compound; space group; functional; remark; result; measured
tetragonal SrTiO3; I4/mcm; r2SCANh; -; calculated band gap 3.16 eV; band gap = 3.26 eV (perovskite, single crystal, 3 K, optical absorption)
Rb2MnTaS4; P4222; a test of r2SCAN+rVV10's magnetic order (no splitting calculated); -; average altermagnetic splitting ⟨ΔE⟩ from HSE06 0.000 eV; -
RbKVO3; Cmcm; r2SCAN; the magnetic order is undecided; "maximum local moment m_max 0.75 μ_B; μ_0M_s 0.11 T; energy gain of the FM state over the most stable alternative spin configuration 0.0 meV per magnetic atom"; -
(NHCl₂)(Cl₂); P1̄; r2SCAN+D4; -; calculated minimum vertical gap between the valence and conduction bands 2.67 eV; -